{"compound": "4H-SnS2", "space_group": "P6_3mc", "system": "free-standing 2D crystal, 2 monolayers", "method": "PBEsol+D3(BJ)", "remark": "doubtful", "ionization potential [eV]": 6.47, "measured": "SnS2 (P-3m1): ionisation energy 6.44 eV (single crystal, 300 K, slight surface contamination, possible band bending, XPS)"}
{"compound": "tetragonal CuBiOTe (100)", "space_group": "P4/nmm", "system": "4.0 Å thin film", "method": "DFT-r2SCAN", "ionization potential [eV]": 3.72}
{"compound": "tetragonal ZrNbO4", "space_group": "P-4m2", "system": "yttrium atom occupying a zirconium lattice site, substitution level 1/4", "method": "DFT-PBEsol", "density of states within about 0.4 eV of the Fermi level [states/eV per atom]": 0.394}
{"compound": "hexagonal Nb3Te4 (0001)", "space_group": "P6_3/m", "system": "7.3 Å thin film", "method": "optB88-vdW", "work function [eV]": 4.65}
{"compound": "Ta3SiC4", "space_group": "P-43m", "system": "neutral Ta vacancy, 32-atom cell", "method": "DFT-PBEsol", "mean outward shift of the defect site's first shell of neighbours [Å]": 0.204, "largest shift of a host atom [Å]": 0.210}
{"compound": "trigonal In2AlNP2", "space_group": "P3m1", "system": "neutral aluminum vacancy, calculated in a cell of 24 atoms", "method": "DFT-PBEsol", "mean outward shift of the defect site's first shell of neighbours [Å]": -0.634, "largest shift of a host atom [Å]": 2.178}
{"compound": "monoclinic ScCu3In2O6", "space_group": "C2/m", "system": "neutral indium self-interstitial, calculated in a cell of 36 atoms", "method": "DFT-PBEsol", "theoretical widest gap near the Fermi level [eV]": 0.879, "theoretical gap between filled and empty levels [eV]": 0.000}
{"compound": "W2Mo", "space_group": "P-3m1", "system": "(10-10) surface, 3.9 Å film", "method": "DFT-PBEsol", "density of states within about 0.2 eV of the Fermi level [states/eV per atom]": 1.015}
{"compound": "Mo4Re", "space_group": "C2/m", "method": "MACE-MPA-0 (machine-learned potential)", "volume [Å³ per atom]": 15.5}
{"compound": "wurtzite CdTe (11-20)", "space_group": "P6_3mc", "system": "11.5 Å thin film", "method": "DFT-r2SCAN", "theoretical band gap [eV]": 1.92, "measured": "CdTe (P63mc): band gap 1.47 eV (film, UV-Vis absorption)"}
{"compound": "hexagonal Lu (0001)", "space_group": "P6_3/mmc", "system": "16.1 Å thin film", "method": "DFT-PBE", "work function [eV]": 3.53, "measured": "Lu (P63/mmc): work function 3.3 eV (experimental value quoted from Michaelson's 1977 compilation)"}
{"compound": "tetragonal CrAu4 (110)", "space_group": "I4/m", "system": "9.3 Å thin film", "method": "DFT-r2SCAN", "work function [eV]": 5.06}
{"compound": "rhombohedral In2S3 (0001)", "space_group": "R-3c", "system": "11.9 Å thin film", "method": "DFT-HSE06", "electron affinity [eV]": 5.66}
{"compound": "HfO2", "space_group": "Pca21", "method": "DFT-PBE", "remark": "doubtful: it includes the strain energy of another functional's geometry", "energy of formation [eV per atom]": -3.42, "measured": "HfO2 (monoclinic, P21/c): formation enthalpy -1113 kJ/mol (298 K)"}
{"compound": "CuAu-I ordered In0.5Ga0.5As", "space_group": "P-4m2", "system": "neutral gallium on the arsenic site, (001) biaxial strain ε = +1.5%, 32-atom cell, relative to the pure elements", "method": "PET-OMAD-S (machine-learned potential)", "defect formation energy [eV]": 1.65}
{"compound": "monoclinic HfMoAs4 (010)", "space_group": "Cm", "system": "8.4 Å thin film", "method": "DFT-r2SCAN", "remark": "doubtful: it includes the strain energy of another functional's geometry", "surface energy [J/m²]": 1.55}
{"compound": "ordered GeS0.5Se0.5", "system": "free-standing 2D crystal", "method": "DFT-r2SCAN", "ionization potential [eV]": 4.45}
{"compound": "rhombohedral CdSnAs2", "space_group": "R-3m", "method": "DFT-r2SCAN", "density of states within about 0.4 eV of the Fermi level [states/eV per atom]": 0.485}
{"compound": "trigonal ordered AlIn0.5Ga0.5O3 (10-10)", "space_group": "P-3m1", "system": "8.2 Å thin film", "method": "DFT (LDA)", "mean distance to the nearest neighbour [Å]": 1.869, "distance between the film's outermost nuclei [Å]": 7.662, "shortest distance between two atoms [Å]": 1.718}
{"compound": "Mg2In4SbAs", "space_group": "Cc", "method": "LAK", "remark": "doubtful", "density of states within about 0.4 eV of the Fermi level [states/eV per atom]": 0.250}
{"compound": "orthorhombic ordered Sc0.6In0.2Al0.2N (010)", "space_group": "Imm2", "system": "6.7 Å thin film", "method": "DFT-r2SCAN", "electron affinity [eV]": 2.74}
{"compound": "GeTiO3", "system": "lithium atom occupying a germanium lattice site in a sheet, substitution level 1/6", "method": "DFT-PBE", "remark": "doubtful", "electron affinity [eV]": 4.71}
{"compound": "RuCuAl4", "space_group": "R-3m", "system": "(11-20) surface, 4.1 Å film", "method": "DFT-PBE", "theoretical band gap [eV]": 0.00}
{"compound": "trigonal ordered Ga0.5Al0.5P (11-20)", "space_group": "P3m1", "system": "5.8 Å thin film", "method": "HSE06@PBE", "electron affinity [eV]": 4.27}